First-principles data

Task: estimate the SOGGA result for Ga6N3As2Sb (space group Cm).
Answer: N(E) within ~0.4 eV of E_F 0.087 states/eV per atom

Task: estimate the r²SCAN result for Zr2NiSi (space group P-1).
Answer: N(E) within ~0.4 eV of E_F 0.820 states/eV per atom and energy relative to the ordered Pmma structure -38.86 meV/atom

Q: What does PBEsol give for Sn4Si3 (space group R3m) (+1% biaxial strain in the (0001) plane)?
A: The N(E) within ~0.4 eV of E_F is 0.121 states/eV per atom, the total energy per atom referenced to zero strain is 1.916 meV/atom and the mean in-plane stress σ_∥ (positive = tensile) is 1.073 GPa.

Q: What does PBEsol give for CrAu4 (space group C2/m)?
A: The N(E) within ~0.4 eV of E_F is 0.475 states/eV per atom and the highest spin moment of any atom is 3.449 Bohr magnetons.
Experimentally, CrAu4 (Au4X structure, I4/m) has an ordered moment of 3.2 μB (for Cr, literature magnetic measurement).